First-principles data

- tetragonal PuOs2Sn2 (I4/mmm): r2SCAN meta-GGA average volume per atom 21.7 A^3/atom
- tetragonal Ti8CoPd3 (P4/mmm), under biaxial strain of +3% in the (110) plane: DFT (PBEsol) average volume per atom 15.6 A^3/atom
- Au5Sn4Bi (P3m1): PET-OMAD-S (machine-learned potential) average volume per atom 23.5 A^3/atom
- triclinic C10H4N2S2 (P-1), under biaxial strain of +0.5% in the (010) plane: r2SCAN+D3(BJ) average volume per atom 12.4 A^3/atom; vs lab value: unstrained C10H4N2S2 (P-1): volume = 12.78 Å³/atom (173 K, diffraction)
- tetragonal CaCoNiGe2 (I-4m2): optPBE-vdW average volume per atom 16.8 A^3/atom
- Ta3Ga4 (Immm): BEEF-vdW average volume per atom 16.6 A^3/atom
- tetragonal Sc4ZrFe5 (P4/mmm), pressurized to 6 GPa: PET-OMat-S (machine-learned potential) average volume per atom 14.7 A^3/atom
- monoclinic Ca2Sc3O6 (C2/m): r2SCAN meta-GGA average volume per atom 12.8 A^3/atom
- cubic LiNbIrTl (F-43m): WC average volume per atom 16.1 A^3/atom
- tetragonal ZrTe (I41md): r2SCAN meta-GGA average volume per atom 24.3 A^3/atom; vs lab value: ZrTe (P-6m2): volume = 23.68 Å³/atom (diffraction)
- monoclinic Mn6S4SeTe (Cm), +0.5% [001] uniaxial strain: HSE06 hybrid DFT (remark: not the ground state) average volume per atom 25.0 A^3/atom
- In5NSb4 (R3m): PET-OMat-S (machine-learned potential) average volume per atom 32.4 A^3/atom